Computed values

crystal & symmetry & system & theory & result & measured \\
\hline
Sc$_{2}$Ru$_{3}$Co & R$\bar{3}$m & +2% strain along the [0001] axis, no transverse cell relaxation & DFT-r2SCAN & DOS near E$_{F}$ (about ±0.2 eV) 0.706 states/eV per atom; spin polarization ratio near the Fermi energy -25.74 %; largest single-site spin moment (m$_{max}$) 1.504 μB; m$_{L}$ (most magnetic element) 0.087 μB; elastic strain energy 5.417 meV/atom; uniaxial stress σ (positive in tension) 5.462 GPa & - \\
CaInNO & Pca2$_{1}$ & using the CaGaNO cell parameters & mBJ & calculated energy gap 2.96 eV & - \\
Rb$_{3}$NbO$_{4}$ & I$\bar{4}$2m & - & vdW-DF-C09 & average volume per atom 23.8 Å³/atom & - \\
LiFeHfSnO$_{6}$ & R3 & using the LiFeHfTiO$_{6}$ cell parameters & HSE06+BSE & binding energy of the lowest Q = 0 exciton 0.971 eV; E$_{opt}$ (first bright exciton) 3.773 eV; n(589 nm) with excitonic effects 2.085 & - \\
ZrPd$_{5}$Ga & P4/mmm & - & PET-OMat-S (machine-learned potential) & bulk modulus K 147 GPa & - \\
BaGe$_{3}$Te$_{4}$ & Pm & - & DFT-r2SCAN & cell length a 4.686 Å; unit-cell edge length b 4.317 Å; lattice parameter c 12.95 Å; theoretical density 5.515 g cm⁻³; avg. NN distance r$_{NN}$ 2.821 Å; conventional unit-cell parameter β 96.01 ° & - \\
ordered Hf$_{0.75}$Zr$_{0.25}$O$_{2}$ & Pm & - & SevenNet-0+D3(BJ) (machine-learned potential) & average volume per atom 10.0 Å³/atom & - \\
Ti6SiGe5 & C2 & - & DFT-r2SCAN & formation energy -0.65 eV atom⁻¹ & - \\
HfTi4MoSi4 & P4/m & - & PBEsol+DMFT & highest long-lived on-site d-electron moment in the paramagnetic (PM) phase 0.084 μB; instantaneous d-shell moment (maximum over sites) 1.754 μB; quasiparticle mass enhancement 1.109 & - \\
TiSi2-type TiGe$_{2}$ & - & - & DFT-PBEsol & average volume per atom 15.5 Å³/atom & volume 15.97 Å³/atom (diffraction) \\
LaIr$_{3}$B & Pm$\bar{3}$m & - & PET-OMat-S (machine-learned potential) & average volume per atom 16.0 Å³/atom & - \\
V$_{2}$Mn$_{3}$CoSi$_{2}$ & R3m & - & MACE-MPA-0 (machine-learned potential) & polycrystalline shear modulus in the Voigt-Reuss-Hill approximation 111.1 GPa; Hill Young's modulus E$_{H}$ 289.4 GPa; elastic stiffness constant C$_{11}$ 401.4 GPa; elastic stiffness constant C$_{12}$ 173.4 GPa; elastic stiffness constant C$_{13}$ 159.4 GPa; elastic stiffness constant C$_{33}$ 404.8 GPa & - \\